Crystal  Symmetry  Case  Functional  Remark  Result  experiment
BAl4As4Sb  I-4m2  +3% shear strain between [100] and [001]  HSE06  -  computed band gap 0.97 eV  -
calcium molybdate  P2_1/c  -  HSE06  -  formation energy per atom -2.46 eV per atom  CaMoO4 (I41/a): formation enthalpy -1546 kJ/mol (298 K, Kubaschewski's thermochemical tables)
Cd2 Cu1 In1 Se4  Cm  -1% biaxial strain in the (010) plane  SevenNet-0 (machine-learned potential)  without LO-TO splitting  highest Γ-point phonon frequency 185 cm^-1  -
Mo2 Re1 S5 Te1  Cm  -  revTPSS  -  computed band gap 0.00 eV  -
Mo3 S2 Se6 V1  P3m1  -  LDA  -  magnetization M 0.04 Bohr magnetons per atom  -
Mg3ZnO4  P4/nmm  -  LDA  doubtful: it includes the strain energy of another functional's geometry  formation energy per atom -2.81 eV per atom  -
Pd2Al  I4/mmm  -  HSE06  doubtful  Fermi-surface average of vF 9.710 10⁵ m/s  -
B4 Ta1 Ti1  Pmmm  1 + 1 superlattice  HSE12s  -  computed band gap 0.00 eV  -
Ga1 Mg1 Ru1  Pmmm  -  vdW-DF-C09  -  density of electronic states g(E) within roughly 0.2 eV on either side of the Fermi level 0.596 states/eV per atom; Fermi-surface average of vF 4.499 10⁵ m/s; VRH shear modulus G 52.28 GPa; isotropic Young's modulus in the Voigt–Reuss–Hill (VRH) scheme 134.8 GPa; Poisson's ratio νH in the Hill approximation 0.289; aggregate compressional wave velocity VP 5.444 km/s  -
Bi1 S1 Sb1 Se2  P3m1  -  rVV10  doubtful: the gap is so narrow that the bands may be crossed or inverted  computed band gap 0.11 eV  -
In1 N1 Sc2 Y1  P4/mmm  -  r2SCAN  -  phonon-limited basal-plane resistivity at 300 K 25.46 μΩ·cm; c-axis electron-phonon resistivity at 300 K 25.53 μΩ·cm; electron-phonon coupling constant λ 0.195; electron mean free path at 300 K 8.679 nm  -
Ni1 Ti2  I4/mcm  on the lattice of Hf2Ni  HSE06  -  computed band gap 0.00 eV  -
Cr2 Ni3 P3 Pd1  Amm2  -  r2SCAN  -  formation energy per atom -0.56 eV per atom  -
Ca1 K1 O4 Rb1 Sn1  P2/m  -3% biaxial strain in the (001) plane  r2SCAN  -  first-shell Rb bond distance (max.) 2.862 Å; strain perpendicular to the (001) plane 1.520 %  -
K1 O2 Tl1  R-3m  -  optB88-vdW  -  lowest optical-branch frequency at the BZ center (negative for an imaginary mode) 105.8 cm^-1  -
Sn1 Ti1  P6/mmm  -  r2SCAN  -  magnetization M 0.41 Bohr magnetons per atom  -
Ba2ZnGe  Amm2  on the lattice of Ba2SnGe  PBEsol+D3(BJ)  -  density of electronic states g(E) within roughly 0.2 eV on either side of the Fermi level 0.901 states/eV per atom; Fermi-surface average of vF 2.132 10⁵ m/s  -
Cu3 Zn1  Pmm2  -  MACE-MPA-0 (machine-learned potential)  -  formation energy per atom -0.05 eV per atom  Cu3 Zn1 (phase not stated): formation enthalpy -0.0781 eV/atom (298 K)
Cd2 Pb1 Se4 Zn1  Pm  +2.4% biaxial strain in the (001) plane  SevenNet-0 (machine-learned potential)  -  E_strained − E_unstrained 5.048 meV atom⁻¹; average in-plane stress (tensile positive) 1.090 GPa  -
Au1 Sb1 Sn1  F-43m  -  N12  without LO-TO splitting  highest Γ-point phonon frequency 99 cm^-1  -
Cu3 V1  Pm-3m  on the lattice of VIr3  LDA (VWN)  -  magnetization M 0.75 Bohr magnetons per atom  -
tin diselenide  R-3m  -  r2SCAN+D3(BJ)  -  lowest optical-branch frequency at the BZ center (negative for an imaginary mode) 111.1 cm^-1  -
Al1 Pd4 Zn1 Zr2  P-3m1  -  r2SCAN  -  electron-phonon resistivity at 300 K 27.0 μΩ·cm  -
Al2 As4 Sr3  C2/c  +1.5% biaxial strain in the (100) plane  r2SCAN  -  computed direct gap Eg,dir 1.597 eV  -
Ga5NP4  R3m  -  GFN1-xTB (tight binding)  -  lowest optical-branch frequency at the BZ center (negative for an imaginary mode) 49.80 cm^-1  -
In1 Pb1 S3  P-31m  -  HSE06+D3(BJ)  -  mean atomic volume 26.5 A^3/atom  -
Ca1 Pd2 Zr1  P4/mmm  -  SevenNet-l3i5 (machine-learned potential)  -  VRH shear modulus G 21.61 GPa; isotropic Young's modulus in the Voigt–Reuss–Hill (VRH) scheme 59.68 GPa; C11 114.8 GPa; C12 78.21 GPa; C13 61.53 GPa; C33 118.5 GPa  -
ZnY2ScN  P4/mmm  -  TM  -  mean atomic volume 19.9 A^3/atom  -
Ag1 Cu1 In2 Se2 Te2  P1  -  HISS  -  computed direct gap Eg,dir 1.327 eV; direction-averaged hole mass mh (harmonic mean) 0.262 m0  -
Ca4MgTe5  Immm  +2% biaxial strain in the (001) plane  PET-OMat-S (machine-learned potential)  -  mean atomic volume 32.4 A^3/atom  -
face-centered cubic palladium  -  +1.6% uniaxial strain along [111]  r2SCAN-L  -  resistivity–mean free path product in the basal plane 4.252 10⁻¹⁶ Ω m²; ρλ figure of merit for c-axis transport 5.172 10⁻¹⁶ Ω m²; E_strained − E_unstrained 0.867 meV atom⁻¹; uniaxial stress σ (positive in tension) 2.472 GPa  -
Nb2Co  I4/mcm  -  r2SCAN+rVV10  -  mean atomic volume 15.3 A^3/atom  -